DFT results

| compound | symmetry | system | functional | result | expt. |
|---|---|---|---|---|---|
| In5Ga2P7 | I-4m2 | - | r2SCAN | volume 24 Å³ per atom | - |
| YNi4Sn | Cmmm | constrained to the YNi4Ge lattice | r2SCAN | density of states within about 0.2 eV of the Fermi level 0.632 states/eV per atom | - |
| ZnSnAs2 | P-4m2 | - | HSE06 | volume 25 Å³ per atom | ZnSnAs2 (I-42d): volume = 25.04 Å³/atom (diffraction) |
| InGa3AlP5 | Imm2 | - | PET-OMat-S (machine-learned potential) | lowest optical phonon at the zone centre (negative if imaginary) 62.84 cm⁻¹; mean lattice thermal conductivity at 300 K 30.34 W/(m K); mean lattice thermal conductivity at 300 K with a single isotope of each element 31.14 W/(m K) | - |
| LaYBi2O4Se2 | Amm2 | - | r2SCAN | energy of formation -2.2 eV per atom | - |
| InGa4P2As3 | R3m | - | GFN1-xTB (tight binding) | volume 24 Å³ per atom | - |
| InAl3BAs5 | R3m | - | GFN1-xTB (tight binding) | lowest optical phonon at the zone centre (negative if imaginary) -27.45 cm⁻¹ | - |
| Ni4SnSiO8 | F-43m | - | HSE06 | volume 10 Å³ per atom | - |